| formula | symmetry | case | theory | remark | result | lab value |
|---|---|---|---|---|---|---|
| MnAt2 | C2/m | neutral Mn interstitial, 36-atom cell | B3PW91 | - | calculated largest energy gap near the Fermi level 1.438 eV; total spin magnetic moment of the cell 5 μ_B; highest spin moment of any atom 4.524 μ_B | - |
| In2GaSe3 | C2/m | neutral V_Ga defect, calculated in a cell of 36 atoms | HSE03 | - | calculated largest energy gap near the Fermi level 0.756 eV; calculated gap between the highest occupied and lowest unoccupied levels 0.602 eV; total spin magnetic moment of the cell 1 μ_B; highest spin moment of any atom 0.489 μ_B | - |
| RuGaF6 | R-3 | neutral Ga-on-Ru antisite, 32-atom cell | vdW-DF-cx | - | calculated largest energy gap near the Fermi level 1.145 eV; calculated gap between the highest occupied and lowest unoccupied levels 0.056 eV | - |
| ordered Ga0.2Al0.8P0.4Sb0.6 | Cm | Se_Sb defect (next to 2 Al and 2 Ga), 1/9 substitution | hybrid DFT (HSE06) | - | calculated largest energy gap near the Fermi level 1.123 eV; calculated gap between the highest occupied and lowest unoccupied levels 0.000 eV | - |
| NaH3PNO3 | P6_3 | - | DFT (r2SCAN) | - | calculated largest energy gap near the Fermi level 5.899 eV; calculated gap between the highest occupied and lowest unoccupied levels 5.899 eV | - |
| MgBiO3 | R3 | Pb_Bi defect (site 1 of 2), 7.14% Pb doping | hybrid DFT (HSE06) | - | calculated largest energy gap near the Fermi level 1.149 eV; calculated gap between the highest occupied and lowest unoccupied levels 0.000 eV | - |
| MgAl2O4 | Cmcm | Na substituting for Al, 25% Na | hybrid DFT (HSE06) | - | calculated largest energy gap near the Fermi level 4.422 eV; calculated gap between the highest occupied and lowest unoccupied levels 0.000 eV; total spin magnetic moment of the cell 2 μ_B; highest spin moment of any atom 0.663 μ_B | - |
| cuprite (dicopper oxide) | - | Ru_Cu defect, 1/16 substitution | CAM-B3LYP | - | calculated largest energy gap near the Fermi level 3.696 eV; calculated gap between the highest occupied and lowest unoccupied levels 3.696 eV; total spin magnetic moment of the cell 2.998 μ_B; highest spin moment of any atom 2.157 μ_B | undoped Cu2O (Pn-3m): band gap = 2.17 eV |
| Sc3AlO6 | R-3 | S_O defect (site 2 of 2), 1/24 substitution | DD-r2SCANH | - | calculated largest energy gap near the Fermi level 6.212 eV; calculated gap between the highest occupied and lowest unoccupied levels 6.212 eV | - |
| RbCuO | I4/mmm | - | hybrid DFT (HSE06) | - | calculated largest energy gap near the Fermi level 2.775 eV; calculated gap between the highest occupied and lowest unoccupied levels 2.775 eV | - |
| caesium bismuth bromide perovskite | - | - | HSEsol | - | calculated largest energy gap near the Fermi level 3.158 eV; calculated gap between the highest occupied and lowest unoccupied levels 3.158 eV | band gap = 2.56 eV (undoped) |
| BaSr2CrF8 | P-1 | neutral Cu_i defect, calculated in a cell of 36 atoms | HISS | - | calculated largest energy gap near the Fermi level 2.948 eV; calculated gap between the highest occupied and lowest unoccupied levels 2.948 eV; total spin magnetic moment of the cell 11 μ_B; highest spin moment of any atom 3.293 μ_B | - |
| digallium pentatelluride | I4/m | - | GW (G0W0@r2SCAN) | - | calculated largest energy gap near the Fermi level 1.728 eV; calculated gap between the highest occupied and lowest unoccupied levels 1.728 eV | Ga2Te5 (I4/m): smallest direct gap = 1.36 eV (film, optical absorption corrected for scattering) |
| Na2MgSnSe4 | I-4 | - | hybrid DFT (HSE06) | doubtful: it relaxed to a cell whose proportions differ from the given one's by over 8% | calculated largest energy gap near the Fermi level 2.766 eV; calculated gap between the highest occupied and lowest unoccupied levels 2.766 eV | - |
| ordered Ga0.875Al0.125As | Fmm2 | - | hybrid DFT (HSE06) | - | calculated largest energy gap near the Fermi level 1.543 eV; calculated gap between the highest occupied and lowest unoccupied levels 1.543 eV | - |
| red lead (Pb3O4) | - | - | hybrid DFT (HSE06) | - | calculated largest energy gap near the Fermi level 2.096 eV; calculated gap between the highest occupied and lowest unoccupied levels 2.096 eV | band gap = 2.1 eV (n-type) |
| Hf2TiGeO8 | Pmmm | In_Ti defect, 1/4 substitution | hybrid DFT (HSE06) | - | calculated largest energy gap near the Fermi level 3.240 eV; calculated gap between the highest occupied and lowest unoccupied levels 0.000 eV | - |
| Mg2AlBiO6 | R3 | neutral V_Mg defect (site 2 of 2), calculated in a cell of 40 atoms | DFT (r2SCAN) | - | calculated largest energy gap near the Fermi level 1.520 eV; calculated gap between the highest occupied and lowest unoccupied levels 0.019 eV | - |
| rubidium indium molybdate | P-3m1 | F_O defect (1-fold site), 1/24 substitution | hybrid DFT (HSE06) | - | calculated largest energy gap near the Fermi level 2.976 eV; calculated gap between the highest occupied and lowest unoccupied levels 2.601 eV; total spin magnetic moment of the cell 1 μ_B | - |
| MnSnS4 | - | neutral V_Mn defect in a sheet, calculated in a cell of 36 atoms | hybrid DFT (HSE06) | - | calculated largest energy gap near the Fermi level 0.534 eV; calculated gap between the highest occupied and lowest unoccupied levels 0.534 eV; total spin magnetic moment of the cell 11 μ_B; highest spin moment of any atom 3.526 μ_B | - |
| chalcopyrite ZnSiP2 | I-42d | - | HISS | - | calculated largest energy gap near the Fermi level 2.294 eV; calculated gap between the highest occupied and lowest unoccupied levels 2.294 eV | band gap = 2.1 eV (chalcopyrite) |
| Mg3Cd4S6Se | Cm | - | HLE17 | - | calculated largest energy gap near the Fermi level 2.543 eV; calculated gap between the highest occupied and lowest unoccupied levels 2.543 eV | - |
| Cs2PdI2Cl4 | I4/mmm | Sr_Cs defect, 1/8 substitution | GAM | - | calculated largest energy gap near the Fermi level 0.702 eV; calculated gap between the highest occupied and lowest unoccupied levels 0.000 eV | - |
| Ga2Al4As5Sb | R3 | - | hybrid DFT (HSE06) | - | calculated largest energy gap near the Fermi level 1.454 eV; calculated gap between the highest occupied and lowest unoccupied levels 1.454 eV | - |
| SrPdF6 | R-3 | neutral V_Pd defect, calculated in a cell of 32 atoms | DFT (PBEsol) | - | calculated largest energy gap near the Fermi level 1.781 eV; calculated gap between the highest occupied and lowest unoccupied levels 0.293 eV | - |
| CsLiMnTe2 | I-4m2 | neutral V_Mn defect, calculated in a cell of 45 atoms | hybrid DFT (HSE06) | not the ground state | calculated largest energy gap near the Fermi level 2.074 eV; total spin magnetic moment of the cell 38 μ_B; highest spin moment of any atom 4.617 μ_B | - |
| cubic antiperovskite Ca3SiO | - | Sb_Si defect, 1/7 substitution | SCAN+rVV10 | - | calculated largest energy gap near the Fermi level 0.242 eV; calculated gap between the highest occupied and lowest unoccupied levels 0.000 eV | undoped Ca3SiO (Pnma): band gap = 0.87 eV (powder, diffuse reflectance) |
| Pt2AgSe4 | P2/m | neutral V_Ag defect, calculated in a cell of 28 atoms | PBE0-1/3 | - | calculated largest energy gap near the Fermi level 1.053 eV; calculated gap between the highest occupied and lowest unoccupied levels 0.000 eV | - |
| BeCdO2 | I-42d | N substituting for O, 5% N | DFT (r2SCAN) | - | calculated largest energy gap near the Fermi level 1.020 eV; calculated gap between the highest occupied and lowest unoccupied levels 1.020 eV | - |
| ordered K0.8Na0.2At | R-3m | neutral At_K defect (site 2 of 2), calculated in a cell of 30 atoms | DFT (r2SCAN) | - | calculated largest energy gap near the Fermi level 2.064 eV; calculated gap between the highest occupied and lowest unoccupied levels 0.793 eV | - |
| PtCuPS2 | Cmc2_1 | - | hybrid DFT (HSE06) | - | calculated largest energy gap near the Fermi level 0.775 eV; calculated gap between the highest occupied and lowest unoccupied levels 0.775 eV | - |
| Na2BaMgP2O8 | P-3 | - | N12-SX | - | calculated largest energy gap near the Fermi level 7.459 eV; calculated gap between the highest occupied and lowest unoccupied levels 7.459 eV | - |